Calculated properties

formula	space group	system	functional	remark	result	lab value
MgCoNi$_2$C	P4/mmm, No. 123	-	DFT (PBEsol)	-	incompressibility 202 GPa	-
Au$_2$CdInSn	P-6m2, No. 187	-	SCAN	-	electronic DOS in a window of about ±0.2 eV centered on the Fermi energy 0.320 states/eV per atom	-
ZrV	Cmmm, No. 65	-	r2SCAN meta-GGA	doubtful	V/N 19 Å³ per atom	-
ordered ZrGe$_{0.5}$Si$_{0.5}$O$_4$	I-4, No. 82	-	r2SCAN meta-GGA	-	density ρ 5.583 g/cm^3; ⟨d$_{NN}$⟩ 1.785 angstrom; cell parameter a 4.812 angstrom; unit-cell parameter c 10.56 angstrom	-
CSi3	P-3m1	-	PET-OMAD-S (machine-learned potential)	-	V/N 15 Å³ per atom	-
ZrTa2	I4/mmm	-3% uniaxial strain along [001]	DFT-LDA	-	V/N 18 Å³ per atom	-
ordered Ge$_{0.5}$Sn$_{0.25}$Si$_{0.25}$O$_2$	Pmmm, No. 47	-	SevenNet-0 (machine-learned potential)	-	incompressibility 216 GPa	-
TbNi2Al10	Cmcm	-	DFT (PBE)	-	E$_{form}$ -0.3 eV/atom	-
In$_3$Te$_2$S	P-3m1, No. 164	-	MACE-MPA-0 (machine-learned potential)	-	E$_{form}$ -0.3 eV/atom	-
MoC	P6$_3$/mmc, No. 194	on the lattice of MoN	LAK	-	calculated band gap E$_g$ 0.0 eV	unstrained MoC (NaCl type, Fm-3m): band gap 0 eV (a metal, no gap)
ZrMoS$_4$	-	two-dimensional structure, +3.6% biaxial strain in its plane	GFN1-xTB (tight binding)	-	E$_{strained}$ − E$_{unstrained}$ 26.75 meV per atom; avg. in-plane σ$_{2D}$ (tension > 0) 3.186 N/m	-
ordered Sc$_{0.5}$Al$_{0.5}$N	P3m1, No. 156	-	SevenNet-0 (machine-learned potential)	-	incompressibility 163 GPa	-
NaYAsBr	R3m, No. 160	-1% biaxial strain in the (0001) plane	DFT (PBE)	-	V/N 28 Å³ per atom	-
Mn$_2$PtNi$_9$	P4/mmm, No. 123	-	MACE-MPA-0 (machine-learned potential)	without LO-TO splitting	highest optical phonon frequency at Γ 254 cm-1	-
SbB$_7$N$_8$	Amm2, No. 38	-	SCAN	doubtful	electronic DOS in a window of about ±0.4 eV centered on the Fermi energy 0.163 states/eV per atom	-
ZnCl2	-	sheet	revPBE+D3(BJ)	without LO-TO splitting	highest optical phonon frequency at Γ 278 cm-1	-
ordered PtGe$_{0.5}$Si$_{0.5}$	Pmn2$_1$, No. 31	+0.5% biaxial strain in the (010) plane	PET-OMat-S (machine-learned potential)	-	V/N 16 Å³ per atom	-
hexagonal InGaO$_3$	-	+1.5% uniaxial strain along [0001]	DFT (PBEsol)	doubtful	m$_h$* (harmonic average over directions) 1.676 mₑ	-
ordered InP$_{0.25}$As$_{0.75}$	I-42m, No. 121	-	GFN1-xTB (tight binding)	-	polycrystalline shear modulus in the Voigt-Reuss-Hill approximation 16.24 GPa; modulus of elasticity (Hill average) 44.41 GPa; highest zone-center phonon frequency of the computed cell 335.1 cm-1; configurational energy (P-4m2 ordering taken as zero) -3.719 meV per atom; Poisson's ratio (Voigt–Reuss–Hill average) 0.367; empirical-model Hv 2.453 GPa	-
Li$_2$NbOsO$_6$	R3, No. 146	-	PW91	-	magnetization M 0.2 μ_B/atom	-
KInBr$_2$	P-3m1, No. 164	-	LAK	-	average electron effective mass 0.42 mₑ	-
CuZn$_4$O$_5$	R3m, No. 160	-	DFT (PBE)	-	E$_{form}$ -1.2 eV/atom	-
InAlO$_3$	R32, No. 155	+1% biaxial strain in the (0001) plane, other dimensions held	DFT (PBEsol)	-	⟨d$_{NN}$⟩ 1.986 angstrom; shortest center-to-vertex distance in the In coordination polyhedron 2.093 angstrom; largest In–ligand distance in the first coordination shell 2.300 angstrom	-
ordered Nb$_{0.25}$Ta$_{0.75}$Si	Pmmm, No. 47	-	DFT-LDA	-	electronic DOS in a window of about ±0.2 eV centered on the Fermi energy 0.418 states/eV per atom	-
SrYCo14Ni3	R3m	-	DFT (PBE)	-	cell parameter a 8.392 angstrom; unit-cell parameter c 12.04 angstrom	-
GaS	F-43m, No. 216	-	vdW-DF-cx	-	V/N 26 Å³ per atom	GaS (P63/mmc): volume 21.57 Å³/atom (diffraction)
Sr2BiVO6	P4/mmm	-	DFT (PBEsol)	not the ground state	E$_{form}$ -2.2 eV/atom	-
InGaAlAs$_3$	Imm2, No. 44	-1.5% biaxial strain in the (100) plane	DFT (PBE)	-	cell parameter a 4.196 angstrom; unit-cell parameter b 4.100 angstrom; unit-cell parameter c 17.41 angstrom; density ρ 4.836 g/cm^3; ⟨d$_{NN}$⟩ 2.504 angstrom; shortest center-to-vertex distance in the In coordination polyhedron 2.618 angstrom	-
HfMoN2	P-6m2	-	LAK	-	V/N 11 Å³ per atom	-
ordered Zr$_{0.5}$Ti$_{0.5}$PdSn	P-4m2, No. 115	at 4 GPa	HSE06 hybrid DFT	-	calculated E$_g$ (direct) 0.794 eV	-
MgGd$_2$Ge$_2$	P4/mbm, No. 127	-	PBE+U	-	cell parameter a 7.342 angstrom; unit-cell parameter c 4.315 angstrom	a = 7.291, c = 4.283 Å (diffraction)
Ru$_2$NiCu$_2$	Immm, No. 71	-	SevenNet-0 (machine-learned potential)	doubtful: it relaxed to a cell whose proportions differ from the given one's by over 8%; without LO-TO splitting	highest optical phonon frequency at Γ 269 cm-1	-